With PET-MAD-S 1.6 (machine-learned potential), we obtain for CaHOAt (space group C2/m) a volume of 22.7 Å³ per atom.
Calculations on Cu4PdO8 (space group F-43m) with DFT-r2SCAN yield a volume of 11.1 Å³ per atom.
Calculations on Ti6C2N (space group P42/mnm) with HSE12s yield a volume of 12.5 Å³ per atom.
Calculations on Ti2IrGe2 (space group P4/mnc) with PET-OMat-S (machine-learned potential) yield a volume of 15.6 Å³ per atom.
Calculations on Pb2SnSTeSe (space group Cmcm) with DFT-r2SCAN yield a volume of 30.2 Å³ per atom.
Calculations on Ba2Ga3Al4Si (space group P-4m2) with DFT-PBEsol yield a volume of 21.8 Å³ per atom.
With PET-OMat-S (machine-learned potential), we obtain for InGa4P2As3 (space group I-4m2) a volume of 23.7 Å³ per atom.
With DFT-PBEsol, we obtain for ZrNi2In5 (space group I4/mmm) a volume of 18.3 Å³ per atom.
With PET-OMAD-S (machine-learned potential), we obtain for ThCr2Si2-type BaRu2As2 (space group I4/mmm) a volume of 20.8 Å³ per atom.
Calculations on SrPt2Zn4 (space group P42/mnm) with SevenNet-l3i5 (machine-learned potential) yield a volume of 18.5 Å³ per atom.
Calculations on PtAsN (space group P213) with DFT-PBEsol yield a volume of 13.2 Å³ per atom.
Calculations on orthorhombic chromium monoboride with DFT-PBEsol yield a volume of 8.1 Å³ per atom. Experimentally, it has a volume of 8.55 Å³/atom (diffraction).
Calculations on Ca3Rh (space group Pnma) with DFT-PBEsol yield a volume of 28.3 Å³ per atom.
Calculations on SrCaAuP (space group Cm) with r2SCAN+rVV10 yield a volume of 28.9 Å³ per atom.
Calculations on CaAg2Zn2 (space group I4/mmm) with DFT-r2SCAN yield a volume of 20.2 Å³ per atom.
Calculations on Cs4IrO4 (space group C2/m) with DFT-r2SCAN yield a volume of 24.9 Å³ per atom.
Calculations on SrMgHg2Al2 (space group C2/m) with DFT-r2SCAN yield a volume of 23.3 Å³ per atom.
Calculations on BaCa3O4 (space group Pm-3m) with rigid-ion Morse (force field) yield a volume of 15.5 Å³ per atom.
Calculations on Ti6CrMnIr4 (space group Amm2) with DFT-r2SCAN yield a volume of 14.3 Å³ per atom.
Calculations on Cu3VSTe3 (space group R3m) with DFT-HSE06 yield a volume of 25.0 Å³ per atom.
With r2SCAN+rVV10, we obtain for Hf5ZrCo2 (space group Cm) a volume of 19.0 Å³ per atom.
Calculations on In2SnTeO8 (space group Cmmm) with DFT-r2SCAN yield a volume of 12.4 Å³ per atom.
Calculations on KInI3 (space group R3) with r2SCAN+D3(BJ) yield a volume of 43.4 Å³ per atom.
With optB88-vdW, we obtain for thiospinel NiRh2S4 a volume of 16.7 Å³ per atom.